{"formula": "SiO2", "sg": "Fd-3m", "xc": "r²SCAN", "V/N [Å3/atom]": 17, "observed": "volume 15.04 Å³/atom (diffraction)"}
{"formula": "Cm3CdO4", "sg": "R-3m", "xc": "LDA+U", "V/N [Å3/atom]": 15}
{"formula": "Hg3Zn3Se4Te2", "sg": "P3m1", "case": "+1% (0001) biaxial strain", "xc": "SOGGA", "V/N [Å3/atom]": 27}
{"formula": "FePtPdNi", "sg": "I-4m2", "xc": "SOGGA", "V/N [Å3/atom]": 13}
{"formula": "LuMn4Cu3O12", "sg": "Im-3", "xc": "PBEsol", "remark": "doubtful", "V/N [Å3/atom]": 9}
{"formula": "Mg2SeTe", "sg": "P-4m2", "xc": "PBEsol+D3(BJ)", "V/N [Å3/atom]": 29}
{"formula": "Hf5ZrC2P2", "sg": "Amm2", "xc": "HSE06", "V/N [Å3/atom]": 16}
{"formula": "SrCF", "sg": "C2/m", "case": "-3% (001) biaxial strain", "xc": "PET-MAD-S 1.6 (machine-learned potential)", "V/N [Å3/atom]": 17}
{"formula": "Ag2CaBr4", "sg": "C2/m", "xc": "PET-OMAD-S (machine-learned potential)", "V/N [Å3/atom]": 29}
{"formula": "NbCu2CoAl2", "sg": "Pmma", "xc": "SevenNet-0 (machine-learned potential)", "V/N [Å3/atom]": 13}
{"formula": "Au5Zn4Ge", "sg": "P4/mmm", "case": "pressurized to 8 GPa", "xc": "HISS", "V/N [Å3/atom]": 15}
{"formula": "GaAl2B2Sb5", "sg": "R3m", "case": "R3m ordering, 10% unlike pairs", "xc": "PET-OMAD-S (machine-learned potential)", "V/N [Å3/atom]": 24}
{"formula": "C40 tantalum digermanide", "xc": "PET-OMAD-S (machine-learned potential)", "V/N [Å3/atom]": 16, "observed": "volume 15.79 Å³/atom (diffraction)"}
{"formula": "Ni4GaSn2Sb", "sg": "I4/mmm", "xc": "r²SCAN", "V/N [Å3/atom]": 17}
{"formula": "TiVRh", "sg": "P2/c", "case": "+1.5% (001) biaxial strain", "xc": "HSE06", "V/N [Å3/atom]": 14}
{"formula": "Pb4CdS4Te", "sg": "I4/m", "xc": "HSE06", "V/N [Å3/atom]": 27}
{"formula": "Li2MgSnSe4", "sg": "I-4", "xc": "MACE-MPA-0 (machine-learned potential)", "V/N [Å3/atom]": 27}
{"formula": "Pb4CdSe5", "sg": "Immm", "xc": "GFN1-xTB (tight binding)", "V/N [Å3/atom]": 26}
{"formula": "Fe4GaAl5", "sg": "P4/mmm", "case": "ferromagnetic configuration", "xc": "PBEsol", "V/N [Å3/atom]": 12}
{"formula": "Sc2Bi2Sb2Te9", "sg": "Cm", "case": "pressurized to 1 GPa", "xc": "PET-MAD-S 1.6+D3(BJ) (machine-learned potential)", "V/N [Å3/atom]": 32}
{"formula": "Pu4BiN3", "sg": "Pm-3m", "xc": "r²SCAN", "V/N [Å3/atom]": 21}
{"formula": "NpCr2Ge2", "sg": "I4/mmm", "xc": "rMS-RPBEl", "V/N [Å3/atom]": 18}
{"formula": "YPtAlGe", "sg": "Cmcm", "xc": "SevenNet-l3i5 (machine-learned potential)", "remark": "doubtful: it relaxed to a cell whose proportions differ from the given one's by over 8%", "V/N [Å3/atom]": 20}
{"formula": "Ga2AlN3", "sg": "F222", "xc": "r²SCAN", "V/N [Å3/atom]": 11}